Cs4Bi2AsCl3 in Cm; HSE06@PBE; calculated band gap: 0.5 eV
monoclinic In2Ge2O7(110), film 5.3 angstroms in thickness; HSE06@PBE; calculated band gap: 3.2 eV [expt.: bulk In2Ge2O7 (C2/m): band gap = 4.43 eV]
ZrSi2N4 in Imma; r²SCAN (remark: doubtful: it includes the strain energy of another functional's geometry); E_f: -1.0 eV atom⁻¹
TaW2N3 in P-6m2, carbon substituting for nitrogen (next to 6 W), substitution level 1/12; PET-MAD-S 1.6 (machine-learned potential); substitution energy E_sub: -0.3 eV
ordered In0.5Al0.5As0.25Sb0.75 in R3m, cadmium substituting for indium (site 1 of 2), substitution level 1/8; r²SCAN (remark: doubtful: it includes the strain energy of another functional's geometry); substitution energy E_sub: 0.5 eV
Ag2CuSn(010) in P2_1/m, film 4.5 angstroms in thickness; r²SCAN; work function Φ: 4.4 eV
β-cristobalite SiO2 in I-42d, (110) surface, 10.7 Å film; GGA-PBE; avg. NN distance rNN: 1.602 Å; slab thickness d between the centres of the outermost atoms: 10.14 Å; smallest interatomic separation: 1.527 Å
Hf4TiC2N3 in Cm; GGA-PBEsol; density of states within about 0.4 eV of the Fermi energy: 0.251 states/eV per atom
Bi2O2Se(101) in I4/mmm, film 7.4 angstroms in thickness; DFT-LDA; calculated Eg^dir: 1.698 eV
zinc-blende AlAs in F-43m, (110) surface, 14.1 Å film; GGA-PBEsol; electron affinity χ: 4.6 eV [expt.: AlAs (zincblende, F-43m): electron affinity = 3.5 eV (298 K)]
HfTaC2 in R-3m; GGA-PBEsol; volume: 12 Å³ per atom
TaNbC2 in P4/mmm, (110) surface, 8.9 Å film; RPBE; density of states within about 0.2 eV of the Fermi energy: 0.364 states/eV per atom
diamond cubic Si in Fd-3m; GW (G0W0@PBEsol); calculated band gap: 1.0 eV [expt.: band gap = 1.12 eV (diamond cubic, 300 K, absorptance spectroscopy with Tauc analysis)]
TlGaSeTe in R3m, ultrathin sheet, N = 3 layers; PBE+D3 (remark: doubtful); work function Φ: 4.6 eV
VCoCu(100) in I4mm, film 4.5 angstroms in thickness; GGA-PBE; work function Φ: 4.1 eV
ordered HfSTe0.5Se0.5 in P-1; DFT-LDA (remark: doubtful: it includes the strain energy of another functional's geometry); energy of mixing ΔE_mix (reference states: HfSSe and HfSTe, both in space group C2/m): 5.058 meV/atom
Ba4MgZnAs4 in I222; GGA-PBE; a-axis lattice constant: 6.677 Å; lattice parameter b: 7.067 Å; unit-cell parameter c: 13.60 Å
ordered Ga0.5Al0.5(100) in C2/m, film 14.2 angstroms in thickness; DFT-LDA (remark: doubtful: the k-mesh, or the interpolation on it, may be too coarse); density of states within about 0.2 eV of the Fermi energy: 0.320 states/eV per atom
Li2IrReO6 in R-3; DFT-LDA (remark: doubtful: it includes the strain energy of another functional's geometry); E_f: -1.9 eV atom⁻¹
PdNiSi2(100) in Pmn2_1, film 8.5 angstroms in thickness; GGA-PBE; work function Φ: 4.7 eV
GaP(0001) in R-3m, film 6.4 angstroms in thickness; GGA-PBE; surface energy per unit area: 0.8 J m⁻² [expt.: GaP (zinc-blende, F-43m): surface energy = 1.9 J/m² ((110) face)]
ordered In0.25Al0.75 in P6_3/mmc; PET-OMAD-S (machine-learned potential); E_f: 0.1 eV atom⁻¹
ZrGeO4 in I-4m2, (100) surface, 5.7 Å film; HSE; calculated band gap: 4.3 eV
RhLiPb4 in I422; GGA-PBEsol; density of states within about 0.4 eV of the Fermi energy: 0.476 states/eV per atom
hcp Pb(0001), film 14.9 angstroms in thickness; GGA-PBEsol; calculated band gap: 0.0 eV [expt.: bulk Pb (Fm-3m): band gap = 0 eV (a metal, no gap)]
2H-WS2, tantalum substituting for tungsten, substitution level 1/8; r²SCAN+D3(BJ); substitution energy E_sub: -0.8 eV
Ge2SbAuTe5 in P3m1, (11-20) surface, 8.5 Å film; GGA-PBEsol; surface energy per unit area: 0.4 J m⁻²
HfSnS2Te2 in P3m1, gallium substituting for tin, -0.5% (0001) epitaxial strain, dopant fraction 1/4; MACE-MPA-0 (machine-learned potential) (remark: doubtful: it includes the strain energy of another functional's geometry); substitution energy E_sub: -0.3 eV
Ge2SiN4(010) in P2_1/m, film 6.1 angstroms in thickness; DFT-LDA (remark: doubtful: it includes the strain energy of another functional's geometry); surface energy per unit area: 2.5 J m⁻²
NaSmS2 in R-3m; PET-OMat-S (machine-learned potential); E_f: -1.8 eV atom⁻¹
2H-SnS2, ultrathin sheet, 1 ML; PBEsol+D3(BJ); E_f: -0.5 eV atom⁻¹
TiHfCN in R3m; GGA-PBE; density of states within about 0.2 eV of the Fermi energy: 0.308 states/eV per atom; Fermi-surface average of vF: 6.408 10⁵ m/s